Simulation summary

crystal, symmetry, system, theory, remark, result, expt.
Sr2GaTaO6, I4/m, -, HSE06 hybrid DFT, -, V/N 12 Å³/atom, "volume 12.27 Å³/atom (298 K, diffraction)"
luzonite-type In0.25Ga0.75As, -, (331) surface, r2SCAN+rVV10, may be polar, surface energy per unit area 0.9 J/m^2, -
monoclinic CeVO4Cl, "C2/m, no. 12", -, HSE06 hybrid DFT, -, "κL along the highest-κL direction (BTE, HSE06, 300 K) 3.12 W/m-K; fraction of bulk lattice thermal conductivity retained at a grain size of 50 nm at 300 K (HSE06) 76.3 %", -
monoclinic MnNi3Ga, "C2/c, no. 15", -, "r2SCAN+DMFT at 600 K with a fixed double counting, paramagnetic, from the conductivity under 0.5 eV", -, plasma energy ħω_p from σ1(ω) below 0.5 eV in dynamical mean-field theory 4.31 eV, -
triclinic KLi3TiO4, "P-1, no. 2", -, r2SCAN meta-GGA, -, "absolute ratio of negative- to positive-Grüneisen mode contributions to thermal expansion at 300 K, calculated with r²SCAN 0.00 %; mean linear thermal expansion coefficient at 300 K within the full quasi-harmonic approximation (r2SCAN) 20.1 10⁻⁶/K; product of the modulus of elasticity E and the squared mean coefficient of linear thermal expansion at 300 K from r²SCAN 35.1 J/(m³ K²)", -
Si2Te3, P-31m, -, r2SCAN+rVV10, -, mass density 5.15 g/cm3; signed distance to the hull of all other phases (positive above) 97 meV per atom; atomization energy per atom 3.43 eV/atom; D(EF) 0.41 per eV per atom, "Si2Te3 (hexagonal, P-31c): density 4.53 g/cm³ (X-ray)"
stannite copper manganese tin sulfide, "I-42m, no. 121", -, "Meep, on r2SCAN with the gap of HSE06", -, polarization extinction ratio (PER) of the wire grid at 248 nm 27.6 dB; WGP transmittance at 248 nm 47 %, -
cubic W3Al, "Pm-3n, no. 223", -, r2SCAN meta-GGA, -, V/N 15 Å³/atom, -